Computed values

Sc<sub>4</sub>Ni<sub>3</sub>O<sub>6</sub>F<sub>6</sub> (I-43m); r2SCAN; maximum local spin moment 1.720 μB
Cs<sub>3</sub>V<sub>2</sub>F<sub>9</sub> (P6<sub>3</sub>/mmc); r2SCAN; maximum local spin moment 1.840 μB
KFeSe<sub>2</sub> (C2/c); PBEsol+U; maximum local spin moment 3.608 μB [measured: ordered moment 3 μB (powder, for Fe, neutron diffraction)]
Ba2SmCu3O7 (Pmmm), -3% biaxial strain in the (001) plane; HSE06; maximum local spin moment 4.913 μB